[r2SCAN+SOC] orthorhombic Ir-Cu-Ga-Al compound IrCuGaAl (space group Cmme): volume = 13.4 Å³/atom
[DFT-PBEsol] delafossite copper tantalum nitride, in the NaTaN2 lattice: computed band gap = 0.60 eV [measured: unstrained CuTaN2 (delafossite, R-3m): band gap 1.5 eV (powder, diffuse reflectance)]
[DFT-r2SCAN] orthorhombic Mg4BiSbAs2O12 (space group Amm2): electron effective mass = 0.82 m_e
[r2SCAN+D3(BJ)] monoclinic lithium tantalum niobium oxide Li2Ta3Nb3O16 (space group C2) (remark: doubtful: it includes the strain energy of another functional's geometry): formation energy = -2.97 eV/atom
[GFN1-xTB (tight binding)] 2H-tungsten diselenide: volume = 18.9 Å³/atom [measured: volume 20.15 Å³/atom (diffraction)]
[DFT-HSE06] tetragonal Sr2Li2CoO2S2 (space group I4/mmm), +0.75% uniaxial strain parallel to [001]: largest spin moment on one atom = 2.428 μB
[DFT-r2SCAN] cubic lithium magnesium platinum arsenide LiMgPtAs (space group F-43m): lowest optical phonon at the zone centre (negative if imaginary) = 25.40 cm⁻¹
[SevenNet-0 (machine-learned potential)] tetragonal iron zinc germanide Fe6ZnGe (space group P4/mmm), (001)-plane biaxial strain: +1.6%, cell clamped out of plane: lowest optical phonon at the zone centre (negative if imaginary) = 52.50 cm⁻¹